DFT results

Compound; Symmetry; System; Functional; Remark; Result; experimental value
Ga2Al2As3Sb; Pm; -; HSE06 hybrid DFT; -; theoretical minimum vertical band gap 1.380 eV; -
Sr2TiSnO6; Pmm2; -; DFT (PBE); -; "density 5.543 g cm⁻³; mean nearest-neighbour distance 2.110 angstrom; unit-cell parameter a 4.027 angstrom; length of lattice vector b 8.009 angstrom; cell length c 4.068 angstrom; mean distance d_avg of the 12 nearest atoms from the Sr site 2.854 angstrom"; -
WMoO6; P4mm; at 9 GPa; HSE06@PBE; -; theoretical minimum vertical band gap 1.850 eV; -
Ru3Nb3CN5; P4mm; -; DFT (PBEsol); -; mean atomic volume 10 Å³/atom; -
WMoSe4; -; sheet; SCAN; -; electron affinity (EA) 3.7 eV; -
PAsO4; Pnma; -3% biaxial strain in the (100) plane; rev-vdW-DF2; -; "strain energy per atom 11.40 meV per atom; half-trace of the in-plane stress tensor (compression negative) -4.711 GPa"; -
MnRh3B2C2; P-6m2; -; DFT (PBE); doubtful: it includes the strain energy of another functional's geometry; enthalpy of formation 0.1 eV/atom; -
LaNdH6; R-3m; -; PET-OMat-S (machine-learned potential); -; mean atomic volume 10 Å³/atom; -
HfSSe; -; sheet; HSE06 hybrid DFT; doubtful; ionization energy 6.2 eV; -
Ga3NPAs; Imm2; -; PET-OMAD-S (machine-learned potential); -; enthalpy of formation -0.2 eV/atom; -
Zr3TiO8; C222; -; PET-OMat-S (machine-learned potential); -; mean atomic volume 14 Å³/atom; -
Pb2HfTiO6; P4/mmm; -; MACE-MPA-0 (machine-learned potential); without LO-TO splitting; highest Γ-point phonon frequency 753 cm-1; -
Zn2CdGa2GeO8; Cm; -1.5% uniaxial strain along [010]; DFT (PBE); -; mean atomic volume 12 Å³/atom; -
SrCaTi2O6; I-42m; -; DFT (PBE); doubtful; CBM effective mass 0.85 m_0; -
ZrTi3N4; Cmmm; +3% uniaxial strain along [100]; r2SCAN meta-GGA; -; theoretical band gap E_g 0.0 eV; -
Pt (platinum); -; -; DFT-LDA; -; bulk modulus 303 GPa; bulk modulus 277 GPa (fcc)
BaPbHf2O6; P4/mmm; -4.5% biaxial strain in the (001) plane; MACE-MPA-0 (machine-learned potential); without LO-TO splitting; highest Γ-point phonon frequency 685 cm-1; -
Cr2SeTe; Pmn2_1; +2.4% uniaxial strain along [100]; DFT (PBEsol); -; "unit-cell parameter a 3.856 angstrom; length of lattice vector b 6.193 angstrom; cell length c 6.486 angstrom; density 6.658 g cm⁻³; mean nearest-neighbour distance 2.629 angstrom; shortest center-to-vertex distance in the Se coordination polyhedron 2.587 angstrom"; -
CsVI3; P63/mmc; spins ferromagnetic; rSCAN; -; highest spin magnetic moment among all atomic sites 2.658 Bohr magnetons; CsVI3 (P63/mmc): ordered moment 1.64 μB (for V, neutron diffraction)
In3Cu5O4; C2; +1% biaxial strain in the (001) plane; r2SCAN meta-GGA; -; "strain energy per atom 0.242 meV per atom; half-trace of the in-plane stress tensor (compression negative) 0.310 GPa"; -
MgGdCo4; F-43m; -; DFT (PBEsol); "not the ground state; doubtful: the average over energy may be far from the value at the Fermi level itself, and can even change the other way"; DOS near E_F (about ±0.2 eV) 1.377 states/eV per atom; -
WCrO4; P-421m; +1.5% biaxial strain in the (110) plane; DFT (PBEsol); -; mean atomic volume 10 Å³/atom; -
HfSe2 (hafnium(IV) selenide); -; sheet, on the lattice of HfS2; HSE06 hybrid DFT; -; theoretical minimum vertical band gap 2.060 eV; -
ScLuO3; P3m1; -1% uniaxial strain along [1-100]; DFT (PBEsol); -; mean transverse normal strain 0.530 %; -